First-principles data

Compound, Symmetry, Theory, Volume per atom [Å3/atom], lab value
monoclinic TiSnPtSe6, Cm, PET-OMat-S+D3(BJ) (machine-learned potential), 22.1, -
monoclinic LiZnPTe2Se2, C2, PET-OMAD-S (machine-learned potential), 27.2, -
triclinic SnGeSi2O8, P1, MACE-MPA-0 (machine-learned potential), 17.7, -
trigonal Zr2NbN3, P-3m1, PET-OMat-S (machine-learned potential), 11.7, -
monoclinic BiSb3Te6, Cm, GGA-PBEsol, 31.4, -
orthorhombic InBr, Cmcm, GGA-PBE, 34.2, volume 32.67 Å³/atom (diffraction)
B20 OsSi, -, PET-MAD-S 1.6 (machine-learned potential), 13.4, volume 13.22 Å³/atom (diffraction)
tetragonal WNi, P4/mmm, GGA-PBEsol, 13.0, -
monoclinic GaAl2N3, Pm, SevenNet-0+D3(BJ) (machine-learned potential), 10.8, -
monoclinic ZrTiO4, P2/c, GGA-PBEsol, 12.8, -
SnGe3, Cc, r²SCAN, 23.6, -
cubic BaSrTi2O6, Fm-3m, SevenNet-0 (machine-learned potential), 12.7, -
D03 Mg3La, -, GGA-PBEsol, 25.6, volume 26.29 Å³/atom (diffraction)
monoclinic InGa2Al3N6, Cm, SCAN, 11.5, -
orthorhombic In3AlN4, Pmc2_1, GFN1-xTB (tight binding), 16.0, -
orthorhombic TiGeO4, Cmmm, MACE-MPA-0 (machine-learned potential), 10.2, -